First-principles data

compound; symmetry; case; theory; mean atomic volume [Å^3/atom]; observed
(C2H4O2)2(Cl2); P-1, No. 2; -; r²SCAN+D4; 11; -
BaBiF6; C2, No. 5; -; DFT-r2SCAN; 16; -
Sr2ScAsO6; Fm-3m, No. 225; -; DFT-HSE06; 12; -
LiYb2AlSn2; P-6m2, No. 187; -; DFT-r2SCAN; 23; -
CsAu5S4; P2/m; -; HSEsol; 27; -
SrNi2P4; Fddd, No. 70; -; DFT-r2SCAN; 17; -
Ni6Mn3Se4S4; R3m; no spin; DFT-PBE; 15; -
YCu2O4; C2/c; -; DFT-PBE; 11; -
NaSmTiO4; P4/nmm, No. 129; -; DFT-r2SCAN; 13; -
Ba3GaSn5H; P3m1; -; DFT-r2SCAN; 31; -
SmGa2Al2; I4/mmm, No. 139; -; DFT-r2SCAN; 19; -
Ac4NiMn2PdO12; R-3, No. 148; -; r²SCAN+U; 13; -
LiTiReO6; P312, No. 149; -; DFT-r2SCAN; 11; -
beryllium sulfate (BeSO4); Pc, No. 7; -; DFT-r2SCAN; 11; BeSO4 (I-4): volume = 11.59 Å³/atom (diffraction)
KAg2VS4; Pma2, No. 28; -; r²SCAN+rVV10; 27; -
InSiI5; P2/c, No. 13; -; r²SCAN+rVV10; 49; -
HfFeSi; Pnma, No. 62; -; DFT-r2SCAN; 15; -
IrTeBr; Pnma, No. 62; -; optB86b-vdW; 25; -
BaPb3; R-3m, No. 166; -; r²SCAN+rVV10; 33; -
UMn4P2; P4_2/mnm, No. 136; -; DFT-r2SCAN; 15; -
Tl2CdGeSe4; I-42m, No. 121; -; r²SCAN+rVV10; 27; -
Ho2Cr2C3; C2/m, No. 12; -; DFT-PBE; 13; -
MgNiSi2; C222_1, No. 20; -; DFT-r2SCAN; 14; -
Ba2MnPt3; P6_3/mmc, No. 194; -; r²SCAN+rVV10; 22; -
In4SnTeBr4; Imm2, No. 44; -; HSEsol; 31; -
LiCdI3; Pm; -; r²SCAN+rVV10; 35; -
fluorite-type cobalt disilicide; Fm-3m, No. 225; -; DFT-r2SCAN; 13; volume = 12.87 Å³/atom (diffraction)
full-Heusler Fe2VGe; -; -; DFT-r2SCAN; 12; -
RuOF2; C2/m; -; r²SCAN+rVV10; 12; -
Mn3W2Br12; P2/m, No. 10; -; r²SCAN+U+rVV10; 29; -
TiMo; Imma; -; DFT-r2SCAN; 16; -
LuMgCo4; F-43m, No. 216; -; DFT-r2SCAN; 14; -